Computed values

According to r2SCAN, Zn3InGaSe6 in R3m (remark: doubtful: the cells may differ in a second way, such as a distortion that only some of them made, so their differences needn't come from the stated change) has a computed bandgap energy of 0.00 eV.

According to PBEsol, Ga5P3Se3 in Pmm2 has a computed bandgap energy of 0.63 eV.

At the AM05 level, HfZrMoIr in F-43m shows a computed bandgap energy of 0.00 eV.

At the HSE06 level, YCuSi in P-62m shows a computed bandgap energy of 0.00 eV.

At the HSE06 level, Mo2AuC in R-3m (on the lattice of Nb2AuC) shows a computed bandgap energy of 0.00 eV.

At the LDA level, CoCu₄ in C2/m, #12 shows a computed bandgap energy of 0.00 eV.

At the HSE06 level, Fr2CuAgTiSe4 in C222 shows a computed bandgap energy of 2.24 eV.

At the M06 level, Cu₂CdGeSe₂S₂ in P1, #1 shows a computed bandgap energy of 1.96 eV.

At the HSE06 level, Sn₃Ge₈Si in P3m1, #156 shows a computed bandgap energy of 0.00 eV.

At the BLYP level, Ga3AlP2Sb2 in Cmm2 (+1.5% uniaxial strain along [001]) shows a computed bandgap energy of 0.00 eV.

At the HSE03 level, Ca₃GeO in Imma, #74 shows a computed bandgap energy of 0.49 eV. Measurements on it find an optical gap of 0.8 eV (from a Tauc plot for a direct gap, at room temperature, by diffuse reflectance, on a pressed powder).

At the r2SCAN level, Cu₄Sn in I4/m, #87 ((001)-plane biaxial strain: -0.8%) shows a computed bandgap energy of 0.00 eV.

According to HSE06, In₂GaAl₃Sb₆ in P31m, #157 has a computed bandgap energy of 1.08 eV.

According to HSE06, Cu₂Se in Pn3̄m, #224 has a computed bandgap energy of 2.84 eV. In experiments on Cu2Se (phase not stated), the band gap is 1.4 eV.

At the MVS level, Mg₂SeS in P4̄m2, #115 ((3+3) SL) shows a computed bandgap energy of 4.05 eV.

According to GW (G₀W₀@r²SCAN), InGa₄As₅ in I4̄m2, #119 (cell parameters taken from InGa₄P₅) has a computed bandgap energy of 1.72 eV. In experiments on Ga0.8In0.2As (alloy, F-43m), the band gap is 1.13 eV (film, 300 K, direct; epitaxial single crystal on (100) GaAs, n = 1e17-1e18 cm-3, electroreflectance).

According to PBEsol, Cd₂Hg₂ZnTe₅ in Imm2, #44 (remark: doubtful: the gap is so narrow that the bands may be crossed or inverted) has a computed bandgap energy of 0.05 eV.

According to r2SCAN, PdCu₄Sb in F4̄3m, #216 (shear strain of +3.38% between the [001] and [110] directions) has a computed bandgap energy of 0.00 eV.

According to HSE06, Sr₃Y₄O₉ in R3, #146 has a computed bandgap energy of 5.23 eV.

According to SCAN+rVV10, NbNi₆Al in P6̄m2, #187 has a computed bandgap energy of 0.00 eV.

According to HSE06, MgPb₃S₄ in C2/m, #12 has a computed bandgap energy of 1.26 eV.

At the evGW@r²SCAN level, AlP in P4₂/mnm, #136 ((100)-plane biaxial strain: -1.5%) shows a computed bandgap energy of 2.94 eV. In experiments on unstrained AlP (F-43m), the band gap is 2.43 eV.

At the optB86b-vdW level, CsRbLi2ZrSe4 in P2 shows a computed bandgap energy of 2.54 eV.

At the HSE06 level, CaNiBN in P4/nmm, #129 shows a computed bandgap energy of 0.00 eV.